Relaxed structures from a DFT study of Gd on Cd's site in CdTe (F-43m)

They can include metastable forms and reference structures, such as a clean host or a free molecule. Learned potentials proposed many of the starting structures, and made any amorphous part.

A periodic cell (Cd26GdTe27, charge +1), relaxed in r2SCAN+rVV10:
54
Lattice="9.7754 0 -9.7754 0 9.7754 -9.7754 9.7754 9.7754 0" pbc="T T T"
Te 11.436 11.453 -17.892
Te 14.659 14.653 -17.903
Te 17.816 17.828 -17.813
Te 14.665 11.426 -14.664
Te 11.425 14.647 -14.676
Te 17.906 14.653 -14.656
Te 14.662 17.908 -14.662
Te 11.408 8.153 -14.65
Te 8.151 11.402 -14.649
Cd 6.527 6.534 -13.022
Cd 9.776 9.783 -13.019
Cd 13.021 13.027 -13.018
Te 17.873 11.472 -11.451
Te 11.521 17.831 -11.508
Te 11.4 4.905 -11.402
Te 8.142 8.149 -11.405
Te 14.653 8.149 -11.404
Te 4.901 11.409 -11.393
Te 11.399 11.4 -11.398
Te 8.154 14.655 -11.4
Te 14.663 14.656 -11.421
Cd 9.772 6.547 -9.776
Cd 6.526 9.782 -9.773
Cd 13.021 9.782 -9.772
Cd 9.776 13.032 -9.77
Gd 9.762 19.459 -9.789
Cd 6.476 3.309 -9.737
Cd 3.316 6.48 -9.729
Te 8.146 4.902 -8.152
Te 14.649 11.402 -8.152
Te 11.402 8.146 -8.147
Te 4.899 8.151 -8.139
Te 8.152 11.396 -8.149
Te 11.398 14.657 -8.147
Cd 6.463 0.058 -6.462
Cd 3.259 3.27 -6.516
Cd 9.734 3.304 -6.485
Cd 0.039 6.48 -6.454
Cd 6.516 6.519 -6.507
Cd 13.026 6.539 -6.527
Cd 3.292 9.767 -6.482
Cd 9.775 9.777 -6.523
Cd 6.537 13.029 -6.53
Te 4.888 4.878 -4.888
Te 8.151 8.142 -4.89
Te 11.4 11.401 -4.902
Cd 3.32 0.065 -3.309
Cd 0.044 3.307 -3.295
Cd 6.519 3.27 -3.256
Cd 3.268 6.518 -3.263
Cd 9.755 6.469 -3.309
Cd 6.481 9.757 -3.295
Cd 3.289 3.312 -0.032
Cd 6.465 6.476 -0.036

A periodic cell (Cd26GdTe27, charge -1), relaxed in r2SCAN+rVV10:
54
Lattice="9.7754 0 -9.7754 0 9.7754 -9.7754 9.7754 9.7754 0" pbc="T T T"
Cd 13.111 13.133 -19.404
Te 14.839 14.832 -18.109
Te 11.388 11.353 -17.979
Te 17.584 17.653 -17.715
Cd 16.129 13.116 -16.36
Cd 13.139 16.204 -16.4
Cd 13.03 9.811 -16.271
Cd 9.777 12.997 -16.319
Cd 9.722 6.516 -16.22
Cd 6.473 9.781 -16.197
Te 11.473 14.591 -14.758
Te 11.389 8.144 -14.672
Te 8.149 11.39 -14.662
Te 14.709 11.35 -14.641
Te 17.869 14.598 -14.649
Te 14.591 17.901 -14.629
Cd 13.035 12.98 -13.061
Cd 9.78 16.118 -13.095
Cd 16.276 16.292 -13.051
Cd 9.77 3.303 -13.016
Cd 12.98 6.514 -13.022
Cd 3.262 9.798 -13.005
Cd 9.768 9.768 -13.016
Cd 16.225 9.665 -12.887
Te 11.473 17.783 -11.497
Te 11.401 4.846 -11.36
Te 8.124 8.123 -11.399
Te 4.839 11.408 -11.356
Te 11.398 11.386 -11.391
Te 17.809 11.534 -11.408
Te 8.139 14.499 -11.449
Te 14.632 14.638 -11.419
Te 14.527 8.029 -11.297
Cd 9.78 6.521 -9.765
Cd 6.511 9.789 -9.767
Cd 9.76 13.002 -9.751
Gd 9.503 19.275 -9.777
Cd 6.422 3.317 -9.689
Cd 3.283 6.476 -9.737
Cd 12.98 9.756 -9.743
Te 8.13 4.888 -8.118
Te 4.874 8.136 -8.128
Te 11.374 8.122 -8.089
Te 8.098 11.41 -8.108
Te 14.614 11.381 -8.099
Te 11.358 14.663 -8.121
Cd 6.506 6.53 -6.478
Cd 9.721 9.769 -6.508
Cd 12.98 13.035 -6.49
Te 4.851 4.872 -4.881
Te 8.148 8.114 -4.859
Te 11.359 11.381 -4.856
Cd 6.462 3.209 -3.275
Cd 7.619 7.526 -1.217

A periodic cell (Cd26GdTe27, atomic moments summing to 0.5 μB), relaxed in r2SCAN+rVV10 with forces of up to 0.11 eV/Å left:
54
Lattice="9.7754 0 -9.7754 0 9.7754 -9.7754 9.7754 9.7754 0" pbc="T T T"
Cd 13.095 13.112 -19.413
Te 14.831 14.843 -18.132
Te 11.329 11.344 -18.029
Te 17.755 17.78 -17.578
Cd 16.164 13.137 -16.401
Cd 13.137 16.21 -16.413
Cd 12.973 9.798 -16.309
Te 11.474 14.582 -14.789
Te 14.626 11.433 -14.736
Te 11.408 8.146 -14.627
Te 8.146 11.404 -14.617
Te 17.867 14.584 -14.64
Te 14.587 17.888 -14.635
Cd 9.829 16.165 -13.174
Cd 16.182 9.789 -13.071
Cd 9.786 3.29 -13.015
Cd 9.751 9.752 -12.993
Cd 12.998 12.993 -13.034
Cd 16.277 16.29 -13.048
Te 8.233 14.562 -11.498
Te 11.495 17.764 -11.516
Te 11.407 4.853 -11.358
Te 8.114 8.111 -11.39
Te 14.571 8.168 -11.424
Te 4.854 11.411 -11.352
Te 11.392 11.373 -11.381
Te 17.813 11.46 -11.44
Te 14.644 14.623 -11.425
Cd 9.781 6.524 -9.77
Cd 6.517 9.781 -9.771
Gd 9.538 19.233 -9.836
Cd 6.462 3.304 -9.716
Cd 3.317 6.466 -9.736
Cd 12.984 9.756 -9.719
Cd 9.757 12.989 -9.74
Te 8.138 4.889 -8.129
Te 11.379 8.118 -8.095
Te 4.872 8.151 -8.131
Te 8.103 11.403 -8.112
Te 14.627 11.393 -8.123
Te 11.379 14.649 -8.142
Cd 9.75 3.205 -6.545
Cd 6.51 6.538 -6.497
Cd 9.723 9.765 -6.499
Cd 12.987 13.024 -6.501
Cd 6.403 0.076 -6.367
Cd 0.046 6.419 -6.373
Te 4.866 4.867 -4.901
Te 11.364 11.384 -4.869
Te 8.132 8.129 -4.84
Cd 3.275 0.048 -3.25
Cd 6.454 3.244 -3.246
Cd 3.236 6.469 -3.249
Cd 7.254 7.207 -0.696

A periodic cell (Cd63GdTe64, charge +1), relaxed in r2SCAN+rVV10:
128
Lattice="-13.0339 0 13.0339 0 13.0339 13.0339 -13.0339 13.0339 0" pbc="T T T"
Cd -3.305 3.311 0.038
Cd -6.511 6.516 0.013
Cd -9.713 9.72 0.037
Cd -3.32 0.045 3.32
Cd -6.529 3.271 3.263
Cd -0.04 3.31 3.303
Cd -9.77 6.515 3.266
Cd -3.269 6.531 3.268
Cd -13.001 9.722 3.322
Cd -6.51 9.775 3.271
Cd -9.733 13.01 3.302
Te -4.888 4.887 4.888
Te -8.145 8.147 4.891
Te -11.406 11.411 4.899
Te -14.662 14.666 4.903
Cd -6.516 0.02 6.517
Cd -9.77 3.271 6.506
Cd -3.264 3.272 6.53
Cd -13.022 6.516 6.524
Cd -6.514 6.518 6.519
Cd -0.011 6.512 6.509
Cd -16.292 9.781 6.53
Cd -9.766 9.776 6.523
Cd -3.263 9.772 6.514
Cd -13.034 13.037 6.54
Cd -6.518 13.028 6.517
Cd -9.779 16.291 6.526
Te -8.145 4.888 8.146
Te -4.885 8.147 8.149
Te -11.405 8.155 8.146
Te -14.665 11.407 8.153
Te -8.147 11.411 8.15
Te -17.918 14.666 8.152
Te -11.405 14.665 8.153
Te -14.659 17.923 8.152
Cd -9.711 0.048 9.715
Cd -12.995 3.311 9.73
Cd -0.025 9.716 9.713
Cd -3.303 13.007 9.729
Cd -6.505 3.273 9.771
Cd -16.291 6.529 9.778
Cd -9.765 6.532 9.766
Cd -3.26 6.515 9.773
Cd -19.539 9.781 9.778
Cd -13.031 9.782 9.778
Cd -6.521 9.774 9.768
Cd -16.288 13.041 9.781
Cd -9.779 13.033 9.78
Cd -13.036 16.292 9.781
Cd -6.526 16.291 9.778
Cd -9.774 19.539 9.778
Te -11.406 4.91 11.405
Te -14.665 8.155 11.403
Te -8.145 8.155 11.406
Te -17.915 11.407 11.405
Te -11.408 11.409 11.407
Te -4.896 11.41 11.408
Te -21.164 14.667 11.408
Te -14.661 14.664 11.408
Te -8.153 14.666 11.405
Te -17.916 17.925 11.409
Te -11.403 17.919 11.406
Te -14.657 21.176 11.408
Cd -9.732 3.311 12.996
Cd -13.035 6.546 13.034
Cd -6.524 6.515 13.023
Cd -3.318 9.72 13.001
Cd -16.29 9.781 13.038
Cd -9.778 9.782 13.03
Cd -19.529 13.037 13.036
Cd -13.034 13.036 13.035
Cd -6.538 13.037 13.034
Cd -16.288 16.292 13.032
Cd -9.78 16.29 13.038
Cd -13.033 19.534 13.036
Gd -13.038 26.016 13.029
Te -14.663 4.909 14.661
Te -17.923 8.155 14.664
Te -11.403 8.155 14.663
Te -21.169 11.41 14.664
Te -14.661 11.409 14.661
Te -8.152 11.406 14.664
Te -24.388 14.723 14.714
Te -17.916 14.667 14.665
Te -11.407 14.662 14.662
Te -4.901 14.666 14.662
Te -21.173 17.93 14.673
Te -14.662 17.919 14.665
Te -8.152 17.924 14.66
Te -17.941 21.162 14.675
Te -11.407 21.175 14.664
Te -14.75 24.359 14.751
Cd -9.779 6.53 16.289
Cd -13.037 9.782 16.289
Cd -6.528 9.78 16.29
Cd -16.289 13.033 16.289
Cd -9.779 13.038 16.289
Cd -19.54 16.294 16.291
Cd -13.031 16.29 16.289
Cd -16.29 19.542 16.292
Te -14.661 8.153 17.921
Te -17.917 11.409 17.924
Te -11.403 11.405 17.917
Te -21.17 14.674 17.931
Te -14.663 14.665 17.916
Te -8.151 14.665 17.918
Te -24.429 17.928 17.926
Te -17.921 17.922 17.926
Te -11.409 17.924 17.918
Te -21.177 21.176 17.921
Te -14.676 21.163 17.943
Te -17.939 24.429 17.938
Cd -9.773 9.78 19.538
Cd -13.034 13.035 19.531
Cd -16.287 16.292 19.542
Cd -19.55 19.55 19.551
Te -14.658 11.408 21.173
Te -17.931 14.674 21.169
Te -11.406 14.666 21.167
Te -21.177 17.921 21.177
Te -14.671 17.932 21.174
Te -24.421 21.158 21.157
Te -17.925 21.178 21.179
Te -21.162 24.429 21.163
Te -14.719 14.726 24.382
Te -17.929 17.931 24.43
Te -21.16 21.163 24.427
Te -24.347 24.358 24.351

A periodic cell (Cd26GdTe27, charge +1), relaxed in HSE06:
54
Lattice="9.7754 0 -9.7754 0 9.7754 -9.7754 9.7754 9.7754 0" pbc="T T T"
Te 11.436 11.453 -17.892
Te 14.659 14.653 -17.903
Te 17.816 17.828 -17.813
Te 14.665 11.426 -14.664
Te 11.425 14.647 -14.676
Te 17.906 14.653 -14.656
Te 14.662 17.908 -14.662
Te 11.408 8.153 -14.65
Te 8.151 11.402 -14.649
Cd 6.527 6.534 -13.022
Cd 9.776 9.783 -13.019
Cd 13.021 13.027 -13.018
Te 17.873 11.472 -11.451
Te 11.521 17.831 -11.508
Te 11.4 4.905 -11.402
Te 8.142 8.149 -11.405
Te 14.653 8.149 -11.404
Te 4.901 11.409 -11.393
Te 11.399 11.4 -11.398
Te 8.154 14.655 -11.4
Te 14.663 14.656 -11.421
Cd 9.772 6.547 -9.776
Cd 6.526 9.782 -9.773
Cd 13.021 9.782 -9.772
Cd 9.776 13.032 -9.77
Gd 9.762 19.459 -9.789
Cd 6.476 3.309 -9.737
Cd 3.316 6.48 -9.729
Te 8.146 4.902 -8.152
Te 14.649 11.402 -8.152
Te 11.402 8.146 -8.147
Te 4.899 8.151 -8.139
Te 8.152 11.396 -8.149
Te 11.398 14.657 -8.147
Cd 6.463 0.058 -6.462
Cd 3.259 3.27 -6.516
Cd 9.734 3.304 -6.485
Cd 0.039 6.48 -6.454
Cd 6.516 6.519 -6.507
Cd 13.026 6.539 -6.527
Cd 3.292 9.767 -6.482
Cd 9.775 9.777 -6.523
Cd 6.537 13.029 -6.53
Te 4.888 4.878 -4.888
Te 8.151 8.142 -4.89
Te 11.4 11.401 -4.902
Cd 3.32 0.065 -3.309
Cd 0.044 3.307 -3.295
Cd 6.519 3.27 -3.256
Cd 3.268 6.518 -3.263
Cd 9.755 6.469 -3.309
Cd 6.481 9.757 -3.295
Cd 3.289 3.312 -0.032
Cd 6.465 6.476 -0.036

A periodic cell (Cd26GdTe27, net moment 1 μB), relaxed in HSE06:
54
Lattice="9.7754 0 -9.7754 0 9.7754 -9.7754 9.7754 9.7754 0" pbc="T T T"
Te 11.436 11.453 -17.892
Te 14.659 14.653 -17.903
Te 17.816 17.828 -17.813
Te 14.665 11.426 -14.664
Te 11.425 14.647 -14.676
Te 17.906 14.653 -14.656
Te 14.662 17.908 -14.662
Te 11.408 8.153 -14.65
Te 8.151 11.402 -14.649
Cd 6.527 6.534 -13.022
Cd 9.776 9.783 -13.019
Cd 13.021 13.027 -13.018
Te 17.873 11.472 -11.451
Te 11.521 17.831 -11.508
Te 11.4 4.905 -11.402
Te 8.142 8.149 -11.405
Te 14.653 8.149 -11.404
Te 4.901 11.409 -11.393
Te 11.399 11.4 -11.398
Te 8.154 14.655 -11.4
Te 14.663 14.656 -11.421
Cd 9.772 6.547 -9.776
Cd 6.526 9.782 -9.773
Cd 13.021 9.782 -9.772
Cd 9.776 13.032 -9.77
Gd 9.762 19.459 -9.789
Cd 6.476 3.309 -9.737
Cd 3.316 6.48 -9.729
Te 8.146 4.902 -8.152
Te 14.649 11.402 -8.152
Te 11.402 8.146 -8.147
Te 4.899 8.151 -8.139
Te 8.152 11.396 -8.149
Te 11.398 14.657 -8.147
Cd 6.463 0.058 -6.462
Cd 3.259 3.27 -6.516
Cd 9.734 3.304 -6.485
Cd 0.039 6.48 -6.454
Cd 6.516 6.519 -6.507
Cd 13.026 6.539 -6.527
Cd 3.292 9.767 -6.482
Cd 9.775 9.777 -6.523
Cd 6.537 13.029 -6.53
Te 4.888 4.878 -4.888
Te 8.151 8.142 -4.89
Te 11.4 11.401 -4.902
Cd 3.32 0.065 -3.309
Cd 0.044 3.307 -3.295
Cd 6.519 3.27 -3.256
Cd 3.268 6.518 -3.263
Cd 9.755 6.469 -3.309
Cd 6.481 9.757 -3.295
Cd 3.289 3.312 -0.032
Cd 6.465 6.476 -0.036

A periodic cell (Cd26GdTe27, charge -1), relaxed in HSE06:
54
Lattice="9.7754 0 -9.7754 0 9.7754 -9.7754 9.7754 9.7754 0" pbc="T T T"
Cd 13.108 13.129 -19.413
Te 14.821 14.814 -18.083
Te 11.401 11.365 -17.963
Te 17.611 17.679 -17.709
Cd 16.135 13.107 -16.356
Cd 13.134 16.207 -16.399
Cd 13.033 9.804 -16.266
Cd 9.777 12.998 -16.314
Cd 9.725 6.514 -16.219
Cd 6.469 9.785 -16.193
Te 11.477 14.587 -14.757
Te 11.385 8.144 -14.666
Te 8.148 11.39 -14.657
Te 17.868 14.603 -14.65
Te 14.703 11.352 -14.642
Te 14.595 17.897 -14.631
Cd 13.034 12.976 -13.057
Cd 9.789 16.12 -13.106
Cd 9.769 3.303 -13.021
Cd 12.977 6.511 -13.023
Cd 3.259 9.792 -13.009
Cd 9.766 9.769 -13.013
Cd 16.278 16.292 -13.045
Cd 16.235 9.669 -12.89
Te 8.169 14.488 -11.478
Te 11.463 17.782 -11.497
Te 11.393 4.851 -11.361
Te 8.125 8.127 -11.395
Te 4.843 11.398 -11.364
Te 11.395 11.386 -11.389
Te 17.805 11.538 -11.412
Te 14.627 14.64 -11.415
Te 14.518 8.053 -11.318
Cd 9.778 6.525 -9.765
Cd 6.514 9.788 -9.767
Cd 6.422 3.32 -9.689
Cd 3.277 6.48 -9.739
Cd 12.98 9.759 -9.741
Cd 9.762 13.001 -9.748
Te 8.135 4.888 -8.12
Te 4.876 8.136 -8.132
Te 11.373 8.123 -8.093
Te 8.105 11.404 -8.107
Te 14.614 11.384 -8.101
Te 11.359 14.665 -8.124
Cd 6.509 6.532 -6.48
Cd 9.722 9.764 -6.504
Cd 12.978 13.035 -6.492
Te 4.848 4.873 -4.884
Te 8.149 8.111 -4.854
Te 11.359 11.382 -4.858
Cd 6.458 3.207 -3.278
Cd 7.595 7.491 -1.204
Gd 9.499 9.508 -0.008

A periodic cell (Cd26GdTe27, net moment 1 μB), relaxed in HSE06:
54
Lattice="9.7754 0 -9.7754 0 9.7754 -9.7754 9.7754 9.7754 0" pbc="T T T"
Cd 13.102 13.119 -19.427
Te 14.832 14.838 -18.136
Te 11.349 11.36 -18.004
Te 17.751 17.774 -17.568
Cd 16.169 13.139 -16.405
Cd 13.14 16.211 -16.418
Cd 12.982 9.787 -16.304
Cd 9.82 6.416 -16.144
Te 11.475 14.584 -14.789
Te 14.624 11.434 -14.743
Te 11.409 8.139 -14.627
Te 8.142 11.406 -14.618
Te 17.867 14.584 -14.636
Te 14.588 17.884 -14.631
Cd 9.82 16.158 -13.172
Cd 16.177 9.791 -13.08
Cd 9.784 3.288 -13.016
Cd 9.754 9.755 -12.998
Cd 13.002 12.994 -13.038
Cd 16.28 16.291 -13.044
Te 17.798 11.472 -11.452
Te 8.222 14.559 -11.491
Te 11.503 17.753 -11.523
Te 11.404 4.857 -11.367
Te 8.118 8.116 -11.391
Te 14.572 8.169 -11.429
Te 4.856 11.409 -11.361
Te 11.392 11.375 -11.381
Te 14.644 14.623 -11.425
Cd 9.779 6.523 -9.769
Cd 6.514 9.782 -9.771
Cd 6.457 3.308 -9.716
Cd 3.317 6.46 -9.735
Cd 12.988 9.76 -9.72
Cd 9.761 12.993 -9.739
Te 8.132 4.889 -8.129
Te 4.874 8.141 -8.131
Te 11.377 8.121 -8.1
Te 8.109 11.398 -8.116
Te 14.629 11.396 -8.12
Te 11.382 14.651 -8.138
Cd 9.746 3.214 -6.54
Cd 6.51 6.535 -6.494
Cd 9.727 9.765 -6.497
Cd 12.991 13.027 -6.498
Cd 6.4 0.075 -6.362
Te 4.866 4.869 -4.896
Te 11.368 11.387 -4.868
Te 8.128 8.128 -4.843
Cd 3.275 0.044 -3.252
Cd 6.455 3.247 -3.246
Cd 3.24 6.471 -3.247
Cd 7.23 7.185 -0.676
Gd 9.539 9.47 -0.073

A periodic cell (Cd26GdTe27, charge +1), relaxed in DD-RSH-CAM:
54
Lattice="9.7754 0 -9.7754 0 9.7754 -9.7754 9.7754 9.7754 0" pbc="T T T"
Te 11.436 11.453 -17.892
Te 14.659 14.653 -17.903
Te 17.816 17.828 -17.813
Te 14.665 11.426 -14.664
Te 11.425 14.647 -14.676
Te 17.906 14.653 -14.656
Te 14.662 17.908 -14.662
Te 11.408 8.153 -14.65
Te 8.151 11.402 -14.649
Cd 6.527 6.534 -13.022
Cd 9.776 9.783 -13.019
Cd 13.021 13.027 -13.018
Te 17.873 11.472 -11.451
Te 11.521 17.831 -11.508
Te 11.4 4.905 -11.402
Te 8.142 8.149 -11.405
Te 14.653 8.149 -11.404
Te 4.901 11.409 -11.393
Te 11.399 11.4 -11.398
Te 8.154 14.655 -11.4
Te 14.663 14.656 -11.421
Cd 9.772 6.547 -9.776
Cd 6.526 9.782 -9.773
Cd 13.021 9.782 -9.772
Cd 9.776 13.032 -9.77
Gd 9.762 19.459 -9.789
Cd 6.476 3.309 -9.737
Cd 3.316 6.48 -9.729
Te 8.146 4.902 -8.152
Te 14.649 11.402 -8.152
Te 11.402 8.146 -8.147
Te 4.899 8.151 -8.139
Te 8.152 11.396 -8.149
Te 11.398 14.657 -8.147
Cd 6.463 0.058 -6.462
Cd 3.259 3.27 -6.516
Cd 9.734 3.304 -6.485
Cd 0.039 6.48 -6.454
Cd 6.516 6.519 -6.507
Cd 13.026 6.539 -6.527
Cd 3.292 9.767 -6.482
Cd 9.775 9.777 -6.523
Cd 6.537 13.029 -6.53
Te 4.888 4.878 -4.888
Te 8.151 8.142 -4.89
Te 11.4 11.401 -4.902
Cd 3.32 0.065 -3.309
Cd 0.044 3.307 -3.295
Cd 6.519 3.27 -3.256
Cd 3.268 6.518 -3.263
Cd 9.755 6.469 -3.309
Cd 6.481 9.757 -3.295
Cd 3.289 3.312 -0.032
Cd 6.465 6.476 -0.036

A periodic cell (Cd26GdTe27, charge -1), relaxed in DD-RSH-CAM:
54
Lattice="9.7754 0 -9.7754 0 9.7754 -9.7754 9.7754 9.7754 0" pbc="T T T"
Cd 13.114 13.134 -19.408
Te 14.843 14.835 -18.105
Te 11.403 11.365 -17.967
Te 17.603 17.671 -17.721
Cd 16.13 13.113 -16.363
Cd 13.141 16.203 -16.407
Cd 13.034 9.806 -16.266
Cd 9.778 12.997 -16.316
Cd 9.721 6.514 -16.221
Cd 6.469 9.782 -16.195
Te 11.48 14.589 -14.76
Te 11.385 8.145 -14.668
Te 8.149 11.391 -14.657
Te 17.867 14.6 -14.653
Te 14.709 11.352 -14.642
Te 14.592 17.897 -14.632
Cd 13.035 12.974 -13.059
Cd 9.788 16.116 -13.103
Cd 9.769 3.301 -13.02
Cd 12.976 6.509 -13.023
Cd 3.257 9.793 -13.007
Cd 9.767 9.768 -13.013
Cd 16.278 16.292 -13.046
Cd 16.232 9.668 -12.886
Te 8.162 14.481 -11.471
Te 11.458 17.785 -11.492
Te 11.395 4.848 -11.358
Te 8.125 8.127 -11.395
Te 4.839 11.4 -11.359
Te 11.396 11.387 -11.388
Te 17.807 11.538 -11.408
Te 14.627 14.641 -11.417
Te 14.515 8.044 -11.308
Cd 9.779 6.525 -9.765
Gd 19.282 9.518 -9.775
Cd 6.514 9.789 -9.767
Cd 6.422 3.32 -9.688
Cd 3.277 6.481 -9.739
Cd 12.979 9.758 -9.738
Cd 9.762 12.999 -9.744
Te 8.136 4.889 -8.119
Te 4.875 8.138 -8.132
Te 11.374 8.122 -8.09
Te 8.102 11.406 -8.104
Te 14.615 11.384 -8.1
Te 11.358 14.668 -8.123
Cd 6.51 6.533 -6.48
Cd 9.721 9.764 -6.504
Cd 12.977 13.035 -6.493
Te 4.848 4.875 -4.886
Te 8.148 8.112 -4.85
Te 11.358 11.382 -4.858
Cd 6.454 3.205 -3.278
Cd 7.585 7.479 -1.203

A periodic cell (Cd26GdTe27, net moment 1 μB), relaxed in DD-RSH-CAM:
54
Lattice="9.7754 0 -9.7754 0 9.7754 -9.7754 9.7754 9.7754 0" pbc="T T T"
Te 11.436 11.453 -17.892
Te 14.659 14.653 -17.903
Te 17.816 17.828 -17.813
Te 14.665 11.426 -14.664
Te 11.425 14.647 -14.676
Te 17.906 14.653 -14.656
Te 14.662 17.908 -14.662
Te 11.408 8.153 -14.65
Te 8.151 11.402 -14.649
Cd 6.527 6.534 -13.022
Cd 9.776 9.783 -13.019
Cd 13.021 13.027 -13.018
Te 17.873 11.472 -11.451
Te 11.521 17.831 -11.508
Te 11.4 4.905 -11.402
Te 8.142 8.149 -11.405
Te 14.653 8.149 -11.404
Te 4.901 11.409 -11.393
Te 11.399 11.4 -11.398
Te 8.154 14.655 -11.4
Te 14.663 14.656 -11.421
Cd 9.772 6.547 -9.776
Cd 6.526 9.782 -9.773
Cd 13.021 9.782 -9.772
Cd 9.776 13.032 -9.77
Gd 9.762 19.459 -9.789
Cd 6.476 3.309 -9.737
Cd 3.316 6.48 -9.729
Te 8.146 4.902 -8.152
Te 14.649 11.402 -8.152
Te 11.402 8.146 -8.147
Te 4.899 8.151 -8.139
Te 8.152 11.396 -8.149
Te 11.398 14.657 -8.147
Cd 6.463 0.058 -6.462
Cd 3.259 3.27 -6.516
Cd 9.734 3.304 -6.485
Cd 0.039 6.48 -6.454
Cd 6.516 6.519 -6.507
Cd 13.026 6.539 -6.527
Cd 3.292 9.767 -6.482
Cd 9.775 9.777 -6.523
Cd 6.537 13.029 -6.53
Te 4.888 4.878 -4.888
Te 8.151 8.142 -4.89
Te 11.4 11.401 -4.902
Cd 3.32 0.065 -3.309
Cd 0.044 3.307 -3.295
Cd 6.519 3.27 -3.256
Cd 3.268 6.518 -3.263
Cd 9.755 6.469 -3.309
Cd 6.481 9.757 -3.295
Cd 3.289 3.312 -0.032
Cd 6.465 6.476 -0.036

A periodic cell (Cd26GdTe27, net moment 1 μB), relaxed in DD-RSH-CAM with forces of up to 0.11 eV/Å left:
54
Lattice="9.7754 0 -9.7754 0 9.7754 -9.7754 9.7754 9.7754 0" pbc="T T T"
Cd 13.108 13.124 -19.421
Te 14.855 14.861 -18.16
Te 11.348 11.359 -18.01
Te 17.748 17.772 -17.569
Cd 16.165 13.145 -16.412
Cd 13.147 16.207 -16.425
Cd 12.981 9.789 -16.305
Cd 9.819 6.414 -16.143
Te 11.478 14.584 -14.793
Te 14.626 11.436 -14.746
Te 11.41 8.14 -14.627
Te 8.143 11.408 -14.617
Te 17.865 14.581 -14.636
Te 14.585 17.882 -14.631
Cd 9.82 16.156 -13.17
Cd 16.175 9.79 -13.077
Cd 9.784 3.286 -13.014
Cd 9.754 9.755 -12.998
Cd 13.001 12.993 -13.039
Cd 16.28 16.29 -13.045
Te 8.22 14.551 -11.489
Te 11.502 17.755 -11.52
Te 11.405 4.855 -11.364
Te 8.118 8.116 -11.39
Te 14.564 8.166 -11.426
Te 4.853 11.411 -11.357
Te 11.392 11.375 -11.38
Te 17.8 11.47 -11.449
Te 14.644 14.623 -11.427
Cd 9.78 6.523 -9.768
Cd 6.514 9.782 -9.771
Cd 6.458 3.308 -9.716
Cd 3.319 6.461 -9.735
Cd 12.986 9.759 -9.718
Cd 9.76 12.991 -9.736
Te 8.133 4.89 -8.129
Te 4.874 8.144 -8.13
Te 11.377 8.12 -8.096
Te 8.107 11.399 -8.113
Te 14.63 11.396 -8.122
Te 11.381 14.654 -8.139
Cd 9.747 3.212 -6.542
Cd 6.511 6.536 -6.494
Cd 9.726 9.765 -6.497
Cd 12.99 13.027 -6.5
Cd 6.399 0.074 -6.362
Te 4.866 4.869 -4.899
Te 11.367 11.387 -4.868
Te 8.127 8.129 -4.838
Cd 3.274 0.045 -3.25
Cd 6.452 3.246 -3.245
Cd 3.239 6.468 -3.247
Cd 7.216 7.17 -0.669
Gd 9.544 9.476 -0.07
